DFT-HSE06 gives Pt2Te3 (R-3m) a computed energy band gap of 0.00 eV.

r2SCAN+U+rVV10 predicts that FrMnCl₃ (P6₃/mmc) has a computed energy band gap of 4.50 eV.

DFT-HSE06 predicts that Na2Cu2ZrSe4 (C2/m) has a computed energy band gap of 0.39 eV.

DFT-HSE06 gives Sr₂ZnReO₆ (I4/m) a computed energy band gap of 0.80 eV.

DFT-HSE06 predicts that KYMgSe3 (Cmcm) has a computed energy band gap of 3.27 eV.

DFT-r2SCAN predicts that NiRuIr3 (P21/m) has a computed energy band gap of 0.00 eV.

GW (G₀W₀@r2SCAN) gives MgCN₂ (R3̄m) a computed energy band gap of 6.74 eV.

DFT-HSE06 gives K₂Be₃Se₄ (P2/c) a computed energy band gap of 3.97 eV.

DFT-HSE06 predicts that C₁₇H₁₄CuN₅S (P1̄) has a computed energy band gap of 2.84 eV.

DFT-HSE06 predicts that CaCd₂P₂ (P3̄m1) has a computed energy band gap of 1.60 eV. When it is measured, the band gap is 1.58 eV (powder, photoluminescence).

DFT-HSE06 gives CsCe2AgS5 (I4/mcm) a computed energy band gap of 1.08 eV.

DFT-HSE06 predicts that CeGdCu₂O₂S₂ (P4mm) has a computed energy band gap of 2.51 eV.

r2SCAN+rVV10 gives CsCl₄ (P2₁/c) a computed energy band gap of 2.80 eV.

DFT-HSE06 gives Pd₂PtSn (F4̄3m) a computed energy band gap of 0.00 eV.

DFT-HSE06 predicts that Fr₂SiP₂ (Ibam) has a computed energy band gap of 1.80 eV.

DFT-r2SCAN predicts that Ba₄PdIn (P2₁/m) has a computed energy band gap of 0.00 eV.